Computed values

With r²SCAN, we obtain for 2H-SiGe a volume per atom of 21.4 Å3/atom.
Calculations on hexagonal MoAsF (P-6m2) with PBE+D3(BJ) yield an average DOS within approximately ±0.2 eV of the Fermi level of 0.748 states/eV per atom, a near-EF spin polarization of 40.88 % and a largest atomic spin magnetic moment of 0.524 μ_B.
With PBE, we obtain for ScGaN2 (Pna21) (on the lattice of ScAlN2) a nearest-neighbor distance averaged over all atoms of 1.963 angstrom and a Ga-site bond length averaged over the 4 nearest neighbours of 1.947 angstrom.
Calculations on tetragonal calcium magnesium lead germanide (Ca2MgPbGe2) (P-4m2) (P-4m2 order with 100% unlike pairs) with PBE yield a volume per atom of 28.5 Å3/atom.
Calculations on tetragonal strontium zirconium tin oxide (Sr2ZrSnO6) (P4/mmm) with PBEsol yield a stiffness matrix element C33 of 319.2 GPa and a stiffness matrix element C44 of 78.40 GPa.
Calculations on rutile WO2 (P42/mnm) with PBE yield a density of 10.56 g/cm3, a nearest-neighbor distance averaged over all atoms of 1.987 angstrom, a length of lattice vector a of 5.005 angstrom, a c lattice constant of 2.710 angstrom and a W-site bond length averaged over the 6 nearest neighbours of 2.036 angstrom. In the lab, WO2 (monoclinic, P21/c) shows a density of 10.82 g/cm³ (X-ray density).
With MS2, we obtain for NiCl2 (P-3m1) a largest atomic spin magnetic moment of 1.593 μ_B. In the lab, NiCl2 (CdCl2 type, R-3m) shows an ordered moment of 2.11 μB (for Ni).
With MACE-MPA-0 (machine-learned potential), we obtain for tetragonal platinum silicide (PtSi4) (P4/nbm) a volume per atom of 15.3 Å3/atom.
With r²SCAN, we obtain for 4H-Ge a min. optical phonon freq. at Γ (imag. as negative) of 51.53 cm^-1.
Calculations on orthorhombic intermetallic Fe5Co4Ni (Cmmm) (+0.8% biaxial strain in the (001) plane) with PBEsol yield a longest Fe–neighbour distance in the first coordination sphere of 2.436 angstrom and a strain component in the direction normal to (001) of -1.348 %.
Calculations on orthorhombic Li3SbO4 (Pmn2_1) (at 3 GPa) with HSE06 yield a calculated minimum direct band gap of 4.463 eV.
Calculations on hexagonal cesium magnesium iron fluoride (Cs3MgFe2F9) (P6_3/mmc) with PBE+U yield a magnetization M of 0.00 Bohr magnetons per atom.
Calculations on Al (+2% biaxial strain in the (001) plane, other dimensions held) with PBE (remark: doubtful) yield a strain energy per atom of 8.149 meV/atom.
With PBE+U, we obtain for orthorhombic copper tantalum oxide (CuTaO3) (Cmcm) a calculated minimum direct band gap of 2.076 eV. In experiments on CuTaO3 (R-3c), the band gap is 2.23 eV (powder, diffuse reflectance).
Calculations on Co2NiFe (I4/mmm) with EAM (force field) yield a Voigt–Reuss–Hill shear modulus of 56.19 GPa, a Hill Young's modulus EH of 151.1 GPa, a stiffness matrix element C11 of 195.6 GPa, a stiffness matrix element C12 of 140.1 GPa, a stiffness matrix element C13 of 150.2 GPa and a stiffness matrix element C33 of 183.7 GPa.
Calculations on tetragonal strontium copper iron oxide (Sr3CuFe2O6) (P4/mmm) with SevenNet-l3i5 (machine-learned potential) yield a volume per atom of 14.0 Å3/atom.
Calculations on hexagonal palladium selenide (PdSe2) (P6_3/mmc) with optB88-vdW (remark: doubtful: it includes the strain energy of another functional's geometry) yield an E_f of -0.01 eV per atom.
Calculations on tetragonal SiO2 (P4_2/mnm) (on the lattice of GeO2) with HSEsol yield a calculated minimum direct band gap of 4.062 eV.
Calculations on tetragonal barium hafnium sulfide (BaHfS3) (P4mm) with HSE06@PBE yield a calculated minimum direct band gap of 1.928 eV.
Calculations on tetragonal tungsten molybdenum oxide (W3MoO12) (I4mm) (at 6 GPa) with PET-MAD-S 1.6 (machine-learned potential) yield a volume per atom of 13.4 Å3/atom.
Calculations on tetragonal cesium lithium indium iodide (Cs2LiInI6) (P4/mmm) with r²SCAN (remark: doubtful) yield an average DOS within approximately ±0.2 eV of the Fermi level of 0.122 states/eV per atom.
With PBEsol, we obtain for trigonal TiSiC2 (P3m1) an E_f of -0.09 eV per atom.
With PBEsol, we obtain for ScInTe2Se (P2/m) an average DOS within approximately ±0.2 eV of the Fermi level of 0.484 states/eV per atom.
Calculations on rhombohedral scandium platinum gallium antimonide (Sc2Pt8GaSb) (R3m) (at 6 GPa) with PET-OMAD-S (machine-learned potential) yield a volume per atom of 16.8 Å3/atom.
With PBE, we obtain for orthorhombic tin hafnium oxide (Sn3HfO8) (Cmmm) (on the lattice of Sn3GeO8) (remark: without LO-TO splitting) a highest optical phonon frequency at Γ of 806 cm^-1.
With PBE+D3(BJ), we obtain for rhombohedral mercury antimonide (Hg4Sb) (R-3m) (at 3 GPa) an average DOS within approximately ±0.2 eV of the Fermi level of 0.362 states/eV per atom.
Calculations on orthorhombic HfSiO4 (Cmmm) (+0.75% uniaxial strain along [001]) with PET-OMat-S (machine-learned potential) yield a min. optical phonon freq. at Γ (imag. as negative) of 141.2 cm^-1.
With PBE, we obtain for tetragonal intermetallic Fe2IrCu5 (I4/mmm) (at 8 GPa) an average DOS within approximately ±0.2 eV of the Fermi level of 1.075 states/eV per atom, a near-EF spin polarization of -65.92 % and a largest atomic spin magnetic moment of 2.717 μ_B.
Calculations on rhombohedral Bi4S3Te3 (R3m) (-0.5% biaxial strain in the (0001) plane) with PBE+D3(BJ) yield an electron band mass of 0.22 mₑ.
With PBEsol, we obtain for ilmenite-type SnMnO3 (at 12 GPa) a largest atomic spin magnetic moment of 4.264 μ_B.
With r²SCAN, we obtain for hcp Y (P63/mmc) a min. optical phonon freq. at Γ (imag. as negative) of 86.54 cm^-1.
With LDA, we obtain for tetragonal scandium indium nitride (Sc2InN3) (I4/mmm) (-2.25% uniaxial strain along [001]) a volume per atom of 11.3 Å3/atom.